compound & space group & measured & functional & phonon-limited resistivity at 300 K [μΩ cm] \\
\hline
rock-salt LaO & Fm-3m & resistivity = 270 μΩ cm (NaCl type, 300 K) & PBEsol & 15.2 \\
Sc$_{3}$SiSe$_{2}$ & Immm & - & r2SCAN & 19.2 \\
Nd2Mg7 & R-3m & - & r2SCAN & 70.5 \\
NiSbSe & P213 & - & r2SCAN & 31.3 \\
half-Heusler NiZnSb & - & - & r2SCAN & 7.7 \\
La$_{3}$Os & Pnma & - & r2SCAN & 554.9 \\
Zr8O2N3 & C2/m & - & r2SCAN & 80.7 \\
Sc$_{6}$TeSe$_{2}$ & P2$_{1}$/c & - & r2SCAN & 198.4 \\
CuAgZn$_{2}$ & Fm$\bar{3}$m & - & r2SCAN & 8.0 \\
ZrNbC$_{2}$ & R$\bar{3}$m & Zr0.5Nb0.5C (alloy, Fm-3m): resistivity = 68 μΩ cm (before irradiation) & r2SCAN & 22.8 \\
ScZr$_{2}$Te$_{4}$ & C2/m & - & PBEsol & 124.3 \\
YCu$_{4}$P$_{2}$ & P4$_{2}$/mnm & - & r2SCAN & 17.1 \\
Hf2GaSi & Amm2 & - & r2SCAN & 19.5 \\
BiZr4Te3 & Pmmn & - & r2SCAN & 61.0 \\
α-titanium aluminum carbide 312 & - & resistivity = 40 μΩ cm (hexagonal 312 MAX phase, ceramic, 300 K, literature transport measurement) & PBEsol & 16.2 \\
La$_{3}$Cu$_{2}$Ge$_{4}$ & C2/m & - & r2SCAN & 68.7 \\